WAs2 (space group C2/m), -2.4% biaxial strain in the (010) plane / DFT-PBE / theoretical bandgap: 0.00 eV
trigonal MgCd$_3$Zn$_2$S$_6$ (space group #156), biaxially strained by +2% in the (0001) plane / HSE06@PBE / theoretical bandgap: 2.37 eV
tetragonal NaCuSe (space group #129) / DFT-PBE (remark: doubtful: the gap is so narrow that the bands may be crossed or inverted) / theoretical bandgap: 0.02 eV
trigonal NiAl$_2$ (space group #164), (0001)-plane biaxial strain: +1.5%, cell clamped out of plane / DFT (LDA) / theoretical bandgap: 0.00 eV
tetragonal Hf$_3$SnO$_8$ (space group #123) / PBEsol0 / theoretical bandgap: 3.66 eV
monoclinic ordered Hf$_{0.5}$Zr$_{0.5}$O$_2$ (space group #4), biaxially strained by -1.2% in the (001) plane / DFT-PBEsol / theoretical bandgap: 3.70 eV
orthorhombic LiAlHf$_2$O$_6$ (space group #25) / GW (G0W0@PBE) / theoretical bandgap: 3.64 eV
orthorhombic ordered Ge$_{0.5}$Si$_{0.5}$O$_2$ (space group #65), biaxially strained by +1% in the (100) plane / GW (G0W0@PBEsol) / theoretical bandgap: 4.74 eV
orthorhombic ZrH$_4$ (space group #63) / DFT-r2SCAN / theoretical bandgap: 1.84 eV
trigonal ordered In$_{0.5}$Al$_{0.5}$N (space group #156), +1% strain applied along the [0001] axis / HSE06@PBE / theoretical bandgap: 1.82 eV [measured: In0.5Al0.5N (alloy, wurtzite, P63mc): optical gap 2.56 eV (film, sputtered on sapphire, degenerate n-type 10^20-10^21 cm-3, Burstein-Moss shifted)]
Cu2ScAlO4 (space group P-3m1) / DFT-r2SCAN / theoretical bandgap: 2.24 eV
trigonal LaLuO$_3$ (space group #156) / PBE0@PBE / theoretical bandgap: 6.78 eV [measured: LaLuO3 (perovskite, Pnma): optical gap 5.6 eV]
cubic Ca$_3$Au$_8$ (space group #229), 3 GPa / DFT-r2SCAN / theoretical bandgap: 0.00 eV
trigonal Ga$_2$AlN$_3$ (space group #156) / DFT-PBEsol / theoretical bandgap: 2.32 eV [measured: Ga2AlN3 (alloy, P63mc): band gap 4.09 eV (film, photoluminescence peak)]
tetragonal SrAg$_2$Si$_2$ (space group #139), 1 GPa / DFT-PBEsol / theoretical bandgap: 0.00 eV
WSeTe, sheet, +2% biaxial strain in its plane / WC / theoretical bandgap: 1.26 eV
cubic BaSnO$_3$ (space group #221) / WC / theoretical bandgap: 0.73 eV [measured: band gap 2.95 eV (cubic perovskite, single crystal, optical transmission)]
wurtzite ZnS (space group P63mc) / HSE06@PBE / theoretical bandgap: 3.47 eV [measured: band gap 3.91 eV (2H, 2 K, gap at Gamma)]
monoclinic ordered In$_{0.4}$Al$_{0.4}$Ga$_{0.2}$As (space group #5) / HSE06@PBE / theoretical bandgap: 1.44 eV
VOF3 (space group P21/c) / DFT (LDA) / theoretical bandgap: 3.23 eV
rhombohedral ordered Sn$_{0.5}$Ge$_{0.5}$Se (space group #166), +1.5% strain applied along the [1$\bar{1}$00] axis / DFT-HSE06 (remark: doubtful: the step to a band edge, which was taken from another method's bands, may not hold here) / theoretical bandgap: 0.00 eV
cubic BaTiO3 (space group Pm-3m) / DFT-r2SCAN / theoretical bandgap: 2.18 eV [measured: band gap 3.41 eV (thermal gap from high-temperature equilibrium conductivity (above 600 C), conductivity minimum vs PO2)]
monoclinic TaVH (space group #8), (001)-plane biaxial strain: -3%, cell clamped out of plane / optB88-vdW / theoretical bandgap: 0.00 eV
monoclinic ordered Ca$_{0.5}$Ba$_{0.5}$Hf$_{0.5}$Zr$_{0.5}$O$_3$ (space group #6), +2% strain applied along the [100] axis / HSE06@PBE / theoretical bandgap: 5.43 eV
Ge4SSeTe2 (space group Pmm2) / DFT-PBE / theoretical bandgap: 0.20 eV
trigonal ordered MoSe$_{0.5}$Te$_{1.5}$ (space group #156) / GW (G0W0@PBE) (remark: doubtful) / theoretical bandgap: 0.96 eV
orthorhombic TaWMo$_2$Se$_8$ (space group #25), +3.38% [100]/[001] shear strain / GFN1-xTB (tight binding) / theoretical bandgap: 0.00 eV
tetragonal Ni$_2$CuSn (space group #123), ordered P4/mmm structure with 33% unlike-atom pairs / DFT-PBE / theoretical bandgap: 0.00 eV
wurtzite MgTe (space group P63mc) / DFT-HSE06 / theoretical bandgap: 3.28 eV [measured: band gap 3.49 eV (β, wurtzite, direct)]
cubic ordered CsBr$_{0.75}$Cl$_{0.25}$ (space group #229) / WC / theoretical bandgap: 4.63 eV
monoclinic Ti$_7$NiSi$_8$ (space group #8), 16 GPa / DFT-r2SCAN / theoretical bandgap: 0.00 eV
monoclinic CdMnS$_2$ (space group #8), -1.2% strain applied along the [100] axis / DFT-PBE / theoretical bandgap: 1.24 eV [measured: unstrained Mn0.5Cd0.5S (alloy): optical gap 2.24 eV (powder, direct-gap plot, (αhν)^2, diffuse reflectance Tauc plot)]